Calculations on Ca2Pt3O8 (R-3m) with r²SCAN yield an electronic contribution to the dielectric constant from r2SCAN of 5.20.
Calculations on Mg3Ga2Te4 (I41/amd) with r2SCAN+rVV10 yield an atomic volume of 31.6 Å^3/atom.
With G₀W₀@r2SCAN (with r2SCAN's spin-orbit coupling added), we obtain for 2H-molybdenum(IV) sulfide (P63/mmc, hexagonal) a theoretical smallest direct gap from G0W0 with spin-orbit coupling of 2.01 eV and a theoretical energy difference between the lowest direct and fundamental quasiparticle gaps (G₀W₀ including spin–orbit coupling) of 0.60 eV.
With r²SCAN, we obtain for anatase (titania) a rigidity modulus of 62 GPa and an elastic modulus (E) of 168 GPa. When TiO2 (phase not stated) is measured, the shear modulus is 111 GPa and the Young's modulus is 280 GPa (typical, dense ceramic).
Calculations on ZrIBr (Cm, monoclinic) (temperature: 300) with r2SCAN+rVV10 yield a lattice thermal conductivity along [001] at 300 K obtained by solving the BTE with r2SCAN force constants of 10.70 W/m-K.
With r2SCAN+rVV10, we obtain for WSeS (R3m) a theoretical band-gap energy of 1.09 eV. In experiments on WSeS (R3m), the optical gap is 1.84 eV (film, 1 layer, photoluminescence band centre).
Calculations on AgAl4Sb3Te2 (I-4m2, tetragonal) with r²SCAN yield an electronic contribution to the dielectric constant from r2SCAN of 9.05.
With r²SCAN, we obtain for CuSeS (P213, cubic) (spin-orbit: if heavy) a r2SCAN square-wire resistivity ρ (w = 8 nm, T = 300 K, any SOC correction included) of 59.1 μΩ-cm.
With DD-r2SCANH with spin-orbit coupling, we obtain for SrPbHg6Ti8O24 (R3, rhombohedral) a theoretical band-gap energy of 2.81 eV.
With r²SCAN, we obtain for Zr3S4 (Cmmm, orthorhombic) a calculated density of 4.84 g/cm^3, an energy relative to competing phases of 54 meV per atom, an atomisation energy per atom of 5.94 eV per atom and a DOS at EF of 0.48 per eV per atom.
Calculations on FeCo2 (I4/mmm) with r²SCAN yield a theoretical band-gap energy of 0.00 eV.
Calculations on RbK2InAs2 (Cmce, orthorhombic) with r2SCAN+rVV10 yield a r2SCAN phonon thermal conductivity in the a direction at 300 K from Boltzmann transport theory of 1.00 W/m-K, a r2SCAN lattice thermal conductivity κL in the b direction at 300 K from the phonon Boltzmann equation of 0.66 W/m-K, a lattice thermal conductivity along [001] at 300 K obtained by solving the BTE with r2SCAN force constants of 0.92 W/m-K, a r2SCAN BTE mean free path Λ50 at 50% thermal conductivity accumulation at 300 K of 20.4 nm, a κL (avg., isotopically pure, 300 K, r2SCAN-BTE) of 0.86 W/m-K and a r2SCAN BTE 4ph share of heat-carrying phonon scattering at T = 300 K of 10.0 %.